Computed values

At the DFT (PBEsol) level, intermetallic HfTiMoZn (F-43m, #216) shows an elastic constant C44 of 49.13 GPa, a direction-averaged Drude plasma frequency of 4.436 eV, a ⟨ρλ⟩ (orientational average) of 8.879 10⁻¹⁶ Ω m², a νH of 0.386, a longitudinal sound velocity vl (polycrystalline) of 4.558 km s⁻¹ and a S-wave velocity of the polycrystalline material of 1.966 km s⁻¹.

According to DFT (PBEsol), BaInP (barium indium phosphide) (P3m1, #156) has a heat of formation of -0.68 eV atom⁻¹.

According to DFT (LDA), CaLaSi2 (calcium lanthanum silicide) (Cmcm, #63) (same cell size and shape as BaLaSi2) has a N(E) within ~0.2 eV of EF of 0.628 states/eV per atom.

According to DFT (LDA), KLiCdS2 (potassium lithium cadmium sulfide) (I-4m2, #119) has a volume per atom of 21.3 Å^3/atom.

At the HSE12 level, MgTe (F-43m) (+2% uniaxial strain along [001], other dimensions held) shows a theoretical bandgap of 3.40 eV. Measurements on unstrained MgTe (F-43m) find a band gap of 3.5 eV (quoted in the Experimental column of Table 1).

At the hybrid DFT (HSE06) level, Sn2PbSi5 (Cm) shows a heat of formation of 0.20 eV atom⁻¹.

At the SCAN+rVV10 level, AgCuF6 (silver copper fluoride) (P312, #149) ([11-20]–[1-100] shear strain: +2.4%) shows a net spin moment of 0.00 μ_B/atom.

At the DFT (r2SCAN) level, ScPdAgZn (F-43m) shows a volume per atom of 16.6 Å^3/atom.

At the DFT (r2SCAN) level, intermetallic LaYCuZn (P4mm, #99) (same cell size and shape as LaYAuZn) shows an ab-plane ρ × λ of 12.32 10⁻¹⁶ Ω m² and a ρλ along the c-axis of 19.65 10⁻¹⁶ Ω m².

At the SevenNet-0 (machine-learned potential) level, intermetallic Ti2NbCuAl4 (Pmmm, #47) shows a heat of formation of -0.40 eV atom⁻¹.

At the DFT (r2SCAN) level, Pb3Sn3S4Se2 (P3m1, #156) shows a cell parameter a of 4.208 Å, a unit-cell edge length c of 20.86 Å, a mass density of 6.561 g/cm3, a ⟨dNN⟩ of 2.897 Å, a shortest Pb–neighbor distance in the first coordination shell of 2.894 Å and a longest Pb–X distance (X = first-shell neighbor) of 3.104 Å.

At the r2SCANh level, PdSiS3 (C2/m, #12) shows a theoretical bandgap of 2.08 eV.

According to PET-MAD-S 1.6 (machine-learned potential), ordered CsCl0.2I0.8 (Immm, #71) has a heat of formation of -1.96 eV atom⁻¹.

At the DFT (LDA) level, ordered Ta0.25Nb0.75CoSi (P-43m, #215) shows an orientationally averaged effective hole mass (harmonic average) of 0.548 m0, a Hill shear modulus of 119.1 GPa, a modulus of elasticity (Hill average) of 303.2 GPa, a maximum phonon frequency at Γ (simulation cell) of 387.5 cm-1, a NbCoSi–TaCoSi mixing energy (F-43m endmembers as reference) of -0.205 meV/atom and a νH of 0.273.

At the optB88-vdW level, SnGe (P4/nmm) shows a volume per atom of 25.4 Å^3/atom.

At the LAK level, RbCsI2S6 (Pm) (remark: doubtful: it includes the strain energy of another functional's geometry) shows a heat of formation of -0.20 eV atom⁻¹.